Simulation summary

## monoclinic LiAuRb2Se2 (C2/m)
GW (G₀W₀@HSE06) results
calculated minimum direct band gap: 3.834 eV

## orthorhombic CSe (Pnma), pressurized to 1 GPa
r2SCAN+D3(BJ) results
remark: doubtful
c-axis length: 3.932 angstrom

## trigonal LaCa2S3 (P-3m1)
BLYP results
lowest ω_opt(Γ) (< 0 if imaginary): 95.01 cm⁻¹

## rhombohedral RhMnF6 (R-3)
DFT-PBEsol results
remark: not the ground state; without LO-TO splitting
highest-frequency Γ mode without LO–TO splitting: 520 cm⁻¹

## wurtzite MgSe, (0001) in-plane biaxial strain of +2%
DFT-r2SCAN results
strain energy: 5.349 meV/atom
mean in-plane stress σ∥ (positive = tensile): 1.591 GPa

## hexagonal Ta4GeSiN2 (P-6m2)
N12 results
electronic DOS in a window of about ±0.2 eV centered on the Fermi energy: 0.421 states/eV per atom

## rhombohedral Al2Ga4BAs7 (R3m)
DFT-HSE06 results
calculated minimum direct band gap: 0.691 eV
direction-averaged hole mass mh (harmonic mean): 0.171 m_0

## tetragonal SnCdAu2Te4 (I-42m)
DFT-PBEsol results
mean atomic volume: 32.5 Å³ per atom

## GaAlS2Se (Cm), -0.5% biaxial strain in the (100) plane
DFT-r2SCAN results
strain energy: 0.345 meV/atom
mean in-plane stress σ∥ (positive = tensile): -0.481 GPa

## rhombohedral SnPdSe2 (R-3m)
BLYP results
mean atomic volume: 23.9 Å³ per atom

## tetragonal MoV5Si2 (P-4m2)
DFT-PBEsol results
lowest ω_opt(Γ) (< 0 if imaginary): 149.1 cm⁻¹

## TiNbRu (I4mm)
DFT-PBEsol results
K0: 209 GPa

## monoclinic Cu3AsTe2Se2 (C2)
DFT-r2SCAN results
unit-cell parameter a: 12.79 angstrom
length of lattice vector b: 5.776 angstrom
c-axis length: 5.778 angstrom
crystallographic density Dx: 5.904 g/cm3
average nearest-neighbor distance: 2.437 angstrom
β angle of the conventional unit cell: 116.5 °

## tetragonal Zn3HgS4 (P-4m2)
rSCAN results
E_f: -0.78 eV/atom

## trigonal ScK2CsP2O8 (P-3m1), -2.4% axial strain in the [11-20] direction
DFT-r2SCAN results
strain energy: 3.593 meV/atom
uniaxial stress (+ tensile, − compressive): -3.212 GPa

## trigonal AlGa3P2Sb2 (P3m1), +2% axial strain in the [11-20] direction
DFT-r2SCAN results
average strain perpendicular to the loading direction: -0.434 %

## tetragonal Zn2PdTa3 (P4/mmm)
PET-OMat-S (machine-learned potential) results
K0: 166 GPa

## ScInSb2Te6 (R3m), on the lattice of ScBiSb2Te6
rSCAN results
electronic DOS in a window of about ±0.2 eV centered on the Fermi energy: 0.139 states/eV per atom

## tetragonal AlMn (P4/mmm), pressurized to 5 GPa
rVV10 results
net magnetic moment μ: 0.90 μB per atom

## hexagonal Li2Ba2SbBi (P-6m2)
SG4 results
lowest ω_opt(Γ) (< 0 if imaginary): 57.42 cm⁻¹

## SnSiO4 (Cmmm)
DFT-r2SCAN results
remark: without LO-TO splitting
highest-frequency Γ mode without LO–TO splitting: 858 cm⁻¹

## Hf3S2SeTe3 (R3)
rVV10 results
mean atomic volume: 27.6 Å³ per atom

## triclinic CsBr3 (P-1)
DFT-HSE06 results
remark: without LO-TO splitting
highest-frequency Γ mode without LO–TO splitting: 169 cm⁻¹

## InGa3P2As2 (R3m), +1.12% shear strain between [0001] and [1-100]
GFN1-xTB (tight binding) results
lowest ω_opt(Γ) (< 0 if imaginary): 32.70 cm⁻¹

## rhombohedral BiAgK2Rb3Sb (R3m)
DFT-PBEsol results
E_f: -0.37 eV/atom

## La2Co4Sb3As (Amm2)
DFT-r2SCAN results
electronic DOS in a window of about ±0.2 eV centered on the Fermi energy: 0.428 states/eV per atom
spin polarization near the Fermi level: -11.58 %
maximum site-projected spin moment: 1.069 Bohr magnetons

## tetragonal Ga3IrSr (I4mm)
DFT-PBEsol results
lowest ω_opt(Γ) (< 0 if imaginary): 78.60 cm⁻¹
basal-plane resistivity due to electron-phonon scattering at room temperature: 21.47 μΩ-cm
phonon resistivity ρph parallel to c at room temperature: 36.65 μΩ-cm
electron-phonon coupling parameter: 0.607
average distance an electron travels between collisions at room temperature: 5.555 nm

## tetragonal NiRh2ScB (P4/mmm), (110) in-plane biaxial strain of +1.5%
DFT-r2SCAN results
out-of-plane strain ε⊥ for the (110) orientation: -1.135 %

## Na4AuIBrCl (P2/m)
rMS-RPBEl results
remark: doubtful
direction-averaged hole mass mh (harmonic mean): 0.889 m_0

## orthorhombic TiSiTaC3 (Imm2)
SevenNet-l3i5 (machine-learned potential) results
E_f: -0.29 eV/atom

## half-Heusler IrNbGe (F-43m), -3% axial strain in the [111] direction
DFT-r2SCAN results
mean atomic volume: 17.7 Å³ per atom
observed: unstrained IrNbGe (Pnma): volume 15.52 Å³/atom (diffraction)

## TaVGe (Imma)
rVV10 results
electronic DOS in a window of about ±0.2 eV centered on the Fermi energy: 0.738 states/eV per atom